formula	space group	method	remark	formation energy [eV/atom]	expt.
Pt8Pd	#139	r2SCAN meta-GGA	-	0.0	-
HfZrAuZn	P4mm	r2SCAN+SOC	-	-0.4	-
Si2GeSn	Cm	DFT-LDA	-	0.2	-
La6MnZnN2	#139	MACE-MPA-0 (machine-learned potential)	-	-0.6	-
Y2Ni6B	#225	r2SCAN meta-GGA	-	-0.4	-
Sr2RuAlO6	Fm-3m	MACE-MPA-0 (machine-learned potential)	not the ground state	-2.5	-
WCo2Al3	#123	GGA-PBEsol	-	-0.4	-
Ga4TeS3	P3m1	vdW-DF2	-	-0.6	-
CdIn2SiO6	#148	HSE06 hybrid DFT	-	-1.7	-
CsAlBiH	#156	PET-MAD-S 1.6 (machine-learned potential)	-	-0.4	-
MgZnSi2Sb4	#82	PET-MAD-S 1.6 (machine-learned potential)	-	-0.1	-
Pt5Al3	Cmmm	SCAN	doubtful: it includes the strain energy of another functional's geometry	-1.1	Pt5Al3 (Pbam): formation enthalpy = -704 kJ/mol (quoted from the de Boer and Pretorius compilations)
Cu3Rh2Pt	#156	mBEEF	-	0.0	-
Ba3GeS3O2	#35	GGA-PBEsol	-	-1.9	-
Mg3TlN	#221	GGA-PBEsol	-	-0.4	-
K2SiP2	#72	vdW-DF-C09	doubtful: it includes the strain energy of another functional's geometry	-0.5	-
Fr4ZnAs2	R-3m	r2SCAN meta-GGA	-	-0.5	-
ZrTaSn2S8	#12	TM	doubtful: it includes the strain energy of another functional's geometry	-0.9	-
SrPd2Al	#59	HSE06 hybrid DFT	doubtful: it includes the strain energy of another functional's geometry	-0.9	-
Ti2Pt	#139	DFT-LDA	-	-0.7	-
Ca4Au4Bi3As	#44	GGA-PBEsol	-	-0.7	-
PtAu2	#63	rSCAN	doubtful: it includes the strain energy of another functional's geometry	0.1	-
Zr4PdZn	#123	r2SCAN+D3(BJ)	-	-0.4	-
MoIr5	Cmmm	DFT-LDA	doubtful: it includes the strain energy of another functional's geometry	-0.2	-
CSi11	#25	GGA-PBEsol	-	0.1	-
Cu2GaAl2	P-3m1	r2SCAN meta-GGA	-	-0.1	-
Ga2Al2AsBi3	#156	optPBE-vdW	-	0.0	-
Sr2PtZn	#160	r2SCAN meta-GGA	-	-0.7	-
Zr3SeS	#63	rVV10	-	-1.1	-
ScZrRuCu	#99	HSE06 hybrid DFT	doubtful: it includes the strain energy of another functional's geometry	-0.5	-
NbFeNiSi2	#119	DFT-LDA	doubtful: it includes the strain energy of another functional's geometry	-0.6	-
CdGa4Sb4Te	#160	DFT-LDA	doubtful: it includes the strain energy of another functional's geometry	-0.1	-